CaPd2P2 (P4/mmm) was studied in LAK, where its V/N equals 17.6 Å^3/atom.

L12 Pt3In (Pm-3m) (+0.8% biaxial strain in the (111) plane) was studied in r2SCAN-L, where its V/N equals 16.7 Å^3/atom. Measurements on unstrained Pt3In (Pm-3m) find a volume of 15.86 Å³/atom (diffraction).

BaCu4P2 (Cmmm) was studied in MACE-MPA-0 (machine-learned potential), where its V/N equals 17.9 Å^3/atom.

Within r2SCAN, NbPd (P4/mmm) is found to have a V/N of 16.1 Å^3/atom.

Within HSE06, MgZn2Be3As3H3 (R3) is found to have a V/N of 13.1 Å^3/atom.

ordered In0.5Ga1.5O3 (R-3) was studied in r2SCAN, where its V/N equals 11.0 Å^3/atom.

Within r2SCAN+rVV10, SnInPSe (P3m1) is found to have a V/N of 28.0 Å^3/atom.

Within SevenNet-0 (machine-learned potential), CaGeP2 (I-42d) is found to have a V/N of 23.2 Å^3/atom.

Within HSE06, MgLa2TlN (P4/mmm) is found to have a V/N of 23.9 Å^3/atom.

Within SG4, InZn (Pmmn) is found to have a V/N of 20.2 Å^3/atom.

Within LDA, Ga2AlN2As (P3m1) (at 2 GPa) is found to have a V/N of 13.8 Å^3/atom.

Within GAM, KAg2Cl3 (Immm) is found to have a V/N of 27.9 Å^3/atom.